DFT results

Q: What does GGA-PBEsol give for tetragonal Ta$_3$W$_2$Ti (space group P4/mmm) (remark: without LO-TO splitting)?
A: The highest zone-center phonon is 226 cm-1.

Q: What does r²SCAN+rVV10 give for monoclinic W$_2$SeS$_2$Te (space group Cm) (ε_[001] = +0.5%, uniaxial) (remark: without LO-TO splitting)?
A: The highest zone-center phonon is 416 cm-1.

Q: What does GGA-PBEsol give for tetragonal CaCu$_2$SiO$_4$ (space group I-42m)?
A: The lowest optical phonon at the zone centre (negative if imaginary) is -42.94 cm⁻¹.

Q: What does r²SCAN give for orthorhombic VRuPtAu (space group Pmmm) ((100) in-plane biaxial strain of -3%) (remark: doubtful)?
A: The volume is 14.5 Å³/atom.

Task: estimate the GGA-PBEsol result for CMo2 (space group P-3m1) (remark: without LO-TO splitting).
Answer: highest zone-center phonon 624 cm-1

Task: estimate the DSH result for orthorhombic InHBr (space group Immm).
Answer: computed band gap 2.50 eV

Q: What does GGA-PBEsol give for rhombohedral BaIn$_2$SnO$_6$ (space group R3)?
A: The volume is 14.0 Å³/atom.

Task: estimate the DFT-LDA result for NiAs-type SnCu (space group P63/mmc).
Answer: volume 17.6 Å³/atom
As measured, it has a volume of 19.33 Å³/atom (diffraction).

Q: What does PBEsol on HSE06 bands + spin-orbit coupling give for tetragonal MgZn$_2$O$_3$ (space group I-4m2) ((001) in-plane biaxial strain of -2%)?
A: The electron mobility at 300 K (mean over directions) is 233.6 cm²/(V s), the electron mobility at 300 K (in the strained plane, on average) is 233.0 cm²/(V s) and the electron mobility at 300 K (normal to the strained plane) is 234.8 cm²/(V s).

Q: What does sX-LDA give for monoclinic Al$_2$NP (space group Cm) (ε_[100] = -3%, uniaxial)?
A: The computed band gap is 0.54 eV.

Task: estimate the r²SCAN result for cubic Sc$_2$ZnGa (space group Fm-3m).
Answer: resistivity at 300 K 23.0 μΩ cm

Q: What does GGA-PBEsol give for rhombohedral Cd$_3$ZnS$_3$Te (space group R3m) (remark: doubtful)?
A: The mean electronic relative permittivity is 7.303 and the long-wavelength refractive index (mean over directions) is 2.702.

Q: What does SevenNet-0 (machine-learned potential) give for cubic LiCa$_4$P$_3$N$_6$ (space group Im-3m)?
A: The volume is 14.0 Å³/atom.

Task: estimate the r²SCAN50 result for Cd8S6SeTe (space group R3m) (-2% uniaxial strain along [0001]).
Answer: computed smallest direct gap 2.916 eV, energy relative to the unstrained cell 2.384 meV/atom and uniaxial stress, positive in tension -1.425 GPa

Task: estimate the HSE result for monoclinic MgZn$_3$S$_2$Te$_2$ (space group C2).
Answer: computed band gap 2.61 eV

Q: What does PBEsol+U give for delafossite YCuO$_2$ (space group R-3m)?
A: The static dielectric constant is 10.2.

Q: What does GGA-PBEsol give for orthorhombic Ir$_3$Ga$_2$B (space group Pmm2)?
A: The lowest optical phonon at the zone centre (negative if imaginary) is 57.15 cm⁻¹.

Task: estimate the GGA-PBEsol result for Ti3O (space group R-3c).
Answer: computed band gap 0.00 eV

Task: estimate the r²SCAN+rVV10+SOC result for tetragonal Zr$_2$GeAsTe$_2$ (space group P-4m2).
Answer: density of states within about 0.2 eV of the Fermi level 0.301 states/eV per atom

Q: What does PET-OMat-S+D3(BJ) (machine-learned potential) give for AlP (space group P42/mnm) (-1.5% biaxial strain in the (100) plane)?
A: The volume is 20.9 Å³/atom.

Task: estimate the HSE result for tetragonal Au$_3$Zn (space group I4/mmm).
Answer: volume 16.8 Å³/atom
When Au3Zn (Cmce) is measured, the volume is 16.26 Å³/atom (diffraction).

Q: What does GGA-PBEsol give for trigonal Ba$_2$CaS$_3$ (space group P-3m1)?
A: The static dielectric constant is 14.0.

Q: What does SevenNet-l3i5 (machine-learned potential) give for CoNi3Fe2 (space group P2/m)?
A: The bulk modulus is 202 GPa.

Q: What does DFT-LDA give for Be2Zn2TeSe3 (space group Pm) (+2% biaxial strain in the (100) plane, other dimensions held)?
A: The computed smallest direct gap is 1.199 eV.

Task: estimate the GGA-PBEsol result for SrPb2SnTe4 (space group P2/m).
Answer: elastic Debye temperature 188.4 K

Q: What does GGA-PBEsol give for orthorhombic RhPt$_3$ (space group Pmmm)?
A: The density of states within about 0.2 eV of the Fermi level is 1.815 states/eV per atom, the shear modulus (Hill average) is 97.75 GPa, the Young's modulus (Hill average) is 263.8 GPa, the Poisson's ratio (Hill average) is 0.349, the longitudinal speed of sound in a polycrystal is 4.652 km/s and the transverse speed of sound in a polycrystal is 2.238 km/s.
When RhPt3 (alloy, Fm-3m) is measured, the Young's modulus is 201.3 GPa (compiled from Darling).

Q: What does vdW-DF3-opt2 give for tetragonal Sc$_6$Cu$_4$AlIn (space group I4/mmm)?
A: The volume is 18.0 Å³/atom.

Task: estimate the HSE result for Zr2C (space group Fd-3m) (on the lattice of Ti2C).
Answer: density of states within about 0.4 eV of the Fermi level 0.400 states/eV per atom

Q: What does HSE03 give for trigonal SrSn$_2$Se$_3$ (space group P-3m1) (keeping the CaSn$_2$Se$_3$ lattice)?
A: The computed band gap is 0.49 eV.

Task: estimate the PET-MAD-S 1.6 (machine-learned potential) result for ordered CdS0.25Se0.25Te0.5 (space group R3m) (-1% biaxial strain in the (0001) plane) (remark: without LO-TO splitting).
Answer: highest zone-center phonon 267 cm-1

Task: estimate the AM05 result for trigonal Sc$_3$GeTe$_2$ (space group P-3m1).
Answer: density of states within about 0.2 eV of the Fermi level 0.413 states/eV per atom

Q: What does r²SCAN+D4 give for orthorhombic Na$_2$CuBi (space group Cmcm)?
A: The formation energy is -0.23 eV/atom.